{"compound": "MgIn2HfO6", "space_group": "P-3m1, #164", "system": "ε_[11-20] = +1.5%, uniaxial", "method": "r2SCAN+D3(BJ)-ATM", "remark": "doubtful", "directionally averaged hole effective mass (harmonic mean) [m_e]": 1.708}
{"compound": "rock-salt SiC", "method": "PW91", "electronic DOS in a window of about ±0.2 eV centered on the Fermi energy [states/eV per atom]": 0.151, "⟨vF⟩ [10⁵ m/s]": 5.019, "energy relative to zinc blende [meV per atom]": 765.4}
{"compound": "GeSi2O6", "space_group": "C222, #21", "system": "under biaxial strain of -1.6% in the (001) plane", "method": "PBEsol", "maximum first-shell Ge–neighbour separation r_max [Å]": 1.727, "strain component in the direction normal to (001) [%]": 1.951}
{"compound": "greenockite (CdS)", "measured": "volume = 25.12 Å³/atom (diffraction)", "method": "r2SCAN", "average volume per atom [A^3/atom]": 25.5}
{"compound": "Ag3Co3Sn2", "space_group": "R3m, #160", "system": "FM ordering", "method": "TPSS", "remark": "doubtful: it includes the strain energy of another functional's geometry", "heat of formation [eV per atom]": 0.18}
{"compound": "Li8S3O", "space_group": "Pm-3m, #221", "method": "PBE", "heat of formation [eV per atom]": -1.40}
{"compound": "Zr2AgCuSi4", "space_group": "P-4m2", "system": "+1% uniaxial strain along [110]", "method": "LDA", "average volume per atom [A^3/atom]": 15.6}
{"compound": "Sr2CrReO6", "space_group": "Fm-3m", "method": "PBE", "remark": "doubtful", "electronic DOS in a window of about ±0.2 eV centered on the Fermi energy [states/eV per atom]": 0.252, "electron spin polarization in an energy window around EF [%]": -99.98, "maximum atom-resolved spin moment [Bohr magnetons]": 2.003}
{"compound": "NbCu", "space_group": "P4/mmm, #123", "method": "PBEsol", "average volume per atom [A^3/atom]": 14.6}
{"compound": "ScHf4AlN2", "space_group": "P-6m2", "method": "MACE-MPA-0 (machine-learned potential)", "heat of formation [eV per atom]": -1.02}
{"compound": "Pb2AlTaO6", "space_group": "Fm-3m", "method": "PBEsol", "heat of formation [eV per atom]": -2.32}
{"compound": "MoSSe", "space_group": "P63mc, #186", "method": "PBE+D3(BJ)", "calculated lowest direct band-gap energy E_dir [eV]": 1.595}
{"compound": "PtSn2S6", "space_group": "P-3m1", "method": "LDA", "electron effective mass [m_e]": 0.40}
{"compound": "CsCl-type MgPd", "space_group": "Pm-3m", "method": "PBEsol", "remark": "without LO-TO splitting", "ω_max(Γ) [cm^-1]": 250}
{"compound": "NiO", "space_group": "R-3m, #166", "system": "under biaxial strain of -2.4% in the (11-20) plane", "measured": "unstrained NiO (rhombohedral, R-3m): ordered moment = 2 μB (for Ni, neutron diffraction)", "method": "PBEsol", "maximum atom-resolved spin moment [Bohr magnetons]": 1.246, "E(ε) − E(0) [meV per atom]": 10.29, "average in-plane stress (tensile positive) [GPa]": -7.753}
{"compound": "LuYZrTa", "space_group": "Pmm2, #25", "system": "P = 8 GPa", "method": "r2SCAN", "electronic DOS in a window of about ±0.2 eV centered on the Fermi energy [states/eV per atom]": 0.841, "⟨vF⟩ [10⁵ m/s]": 2.867}
{"compound": "Ti2CN", "space_group": "P4/mmm, #123", "method": "PBEsol", "electronic DOS in a window of about ±0.2 eV centered on the Fermi energy [states/eV per atom]": 0.309, "⟨vF⟩ [10⁵ m/s]": 6.064}
{"compound": "PtNiCu2", "space_group": "C2/m, #12", "method": "EAM (force field)", "G_Hill [GPa]": 60.97, "Young's modulus (Voigt–Reuss–Hill average) [GPa]": 164.2, "ν_VRH": 0.347, "longitudinal wave speed cL in a polycrystal [km/s]": 4.387, "aggregate shear-wave velocity VS [km/s]": 2.125, "elastic Debye temperature θD [K]": 313.1}
{"compound": "Ba2ZrPbO6", "space_group": "Fm-3m, #225", "method": "PBEsol", "average volume per atom [A^3/atom]": 15.1}
{"compound": "rhombohedral AgSbTe2", "method": "PBE", "remark": "doubtful", "⟨vF⟩ [10⁵ m/s]": 6.273}
{"compound": "Sc4InGaN6", "space_group": "Cm, #8", "method": "vdW-DF-cx", "remark": "doubtful", "directionally averaged hole effective mass (harmonic mean) [m_e]": 0.662}
{"compound": "Pt5InPb", "space_group": "P4/mmm", "method": "PBEsol", "electronic DOS in a window of about ±0.2 eV centered on the Fermi energy [states/eV per atom]": 0.464}
{"compound": "W4S7Se", "space_group": "P3m1", "system": "-0.5% biaxial strain in the (0001) plane", "method": "PBE+D3(BJ)", "directionally averaged hole effective mass (harmonic mean) [m_e]": 0.840, "E(ε) − E(0) [meV per atom]": 0.874, "average in-plane stress (tensile positive) [GPa]": -1.474}
{"compound": "alpha-LiBO2", "system": "under biaxial strain of -1.5% in the (001) plane", "method": "GLLB-SC", "electron effective mass [m_e]": 0.67}